As measured, CaNi2As2 (I4/mmm) has a plasma energy of 4.34 eV (single crystal, in the basal plane, 300 K, ab-plane reflectance). With r²SCAN, we obtain for CaNi2As2 (space group P-3m1, trigonal) an unscreened free-carrier plasma energy ħω_p of 4.78 eV, a smallest principal Drude plasma energy ħω_p of 3.45 eV, an energy of the lowest plasmon mode of 16.40 eV, a quasi-static Q_LSPR (−ε1/ε2) at 633 nm of 0.65, a solar absorptivity of the opaque material of 44 % and a daylight transmittance of a 10 nm film of 50 %.
With r²SCAN, we obtain for Mg5Zn2In (space group I4/mcm) an unscreened free-carrier plasma energy ħω_p of 5.69 eV, a smallest principal Drude plasma energy ħω_p of 5.58 eV, an energy of the lowest plasmon mode of 11.47 eV, a quasi-static Q_LSPR (−ε1/ε2) at 633 nm of 1.6, a solar absorptivity of the opaque material of 16 % and a daylight transmittance of a 10 nm film of 18 %.
Calculations on La2Sc4Ge3O2 (space group I4/mmm) with r²SCAN yield an unscreened free-carrier plasma energy ħω_p of 1.94 eV, a smallest principal Drude plasma energy ħω_p of 1.26 eV, an energy of the lowest plasmon mode of 14.30 eV, a solar absorptivity of the opaque material of 58 %, a daylight transmittance of a 10 nm film of 33 % and a spectral extent of optical hyperbolicity of 0.00 eV.
Calculations on Sr2MgPt2 (space group Immm, orthorhombic) with r²SCAN yield an unscreened free-carrier plasma energy ħω_p of 4.60 eV, a smallest principal Drude plasma energy ħω_p of 3.59 eV, an energy of the lowest plasmon mode of 6.74 eV, a quasi-static Q_LSPR (−ε1/ε2) at 633 nm of 0.29, a solar absorptivity of the opaque material of 46 % and a daylight transmittance of a 10 nm film of 45 %.
Calculations on Fe6NiRh (space group Cmmm, orthorhombic) with r²SCAN yield an unscreened free-carrier plasma energy ħω_p of 5.58 eV, a smallest principal Drude plasma energy ħω_p of 5.41 eV, an energy of the lowest plasmon mode of 14.83 eV, a quasi-static Q_LSPR (−ε1/ε2) at 633 nm of 0.16, a solar absorptivity of the opaque material of 37 % and a daylight transmittance of a 10 nm film of 23 %.
With r2SCAN+rVV10, we obtain for Li3Ba2HgSb4 (space group P-4m2, tetragonal) an unscreened free-carrier plasma energy ħω_p of 4.33 eV, a smallest principal Drude plasma energy ħω_p of 0.24 eV, an energy of the lowest plasmon mode of 11.46 eV, a solar absorptivity of the opaque material of 54 %, a daylight transmittance of a 10 nm film of 42 % and a spectral extent of optical hyperbolicity of 1.00 eV.
With r²SCAN, we obtain for Zr2PdGa (space group Amm2, orthorhombic) an unscreened free-carrier plasma energy ħω_p of 3.62 eV, a smallest principal Drude plasma energy ħω_p of 2.88 eV, an energy of the lowest plasmon mode of 14.61 eV, a solar absorptivity of the opaque material of 44 %, a daylight transmittance of a 10 nm film of 26 % and a spectral extent of optical hyperbolicity of 0.00 eV.
With r²SCAN, we obtain for IrPdSi2 (space group Pmc21) an unscreened free-carrier plasma energy ħω_p of 3.82 eV, a smallest principal Drude plasma energy ħω_p of 2.42 eV, an energy of the lowest plasmon mode of 20.34 eV, a solar absorptivity of the opaque material of 54 %, a daylight transmittance of a 10 nm film of 30 % and a spectral extent of optical hyperbolicity of 0.00 eV.
With r²SCAN, we obtain for Hf2IrGa (space group P2_1/m, monoclinic) an unscreened free-carrier plasma energy ħω_p of 2.46 eV, a smallest principal Drude plasma energy ħω_p of 1.92 eV, an energy of the lowest plasmon mode of 15.81 eV, a solar absorptivity of the opaque material of 47 %, a daylight transmittance of a 10 nm film of 24 % and a spectral extent of optical hyperbolicity of 0.00 eV.
With r²SCAN, we obtain for MnRh4Ga5 (space group P4/mmm, tetragonal) an unscreened free-carrier plasma energy ħω_p of 3.95 eV, a smallest principal Drude plasma energy ħω_p of 3.82 eV, an energy of the lowest plasmon mode of 19.19 eV, a solar absorptivity of the opaque material of 45 %, a daylight transmittance of a 10 nm film of 29 % and a spectral extent of optical hyperbolicity of 0.00 eV.
With r2SCAN+U, we obtain for YbFe2O4 (space group C2/m, monoclinic) an unscreened free-carrier plasma energy ħω_p of 1.49 eV, a smallest principal Drude plasma energy ħω_p of 0.19 eV, an energy of the lowest plasmon mode of 1.26 eV, a width of the transparent window on the high-energy side of the plasmon of 0.30 eV, a solar absorptivity of the opaque material of 81 % and a daylight transmittance of a 10 nm film of 87 %.
With r²SCAN, we obtain for Ca2Pd4Sn3As (space group P-4m2, tetragonal) an unscreened free-carrier plasma energy ħω_p of 4.68 eV, a smallest principal Drude plasma energy ħω_p of 2.87 eV, an energy of the lowest plasmon mode of 11.72 eV, a quasi-static Q_LSPR (−ε1/ε2) at 633 nm of 1.0, a solar absorptivity of the opaque material of 33 % and a daylight transmittance of a 10 nm film of 47 %.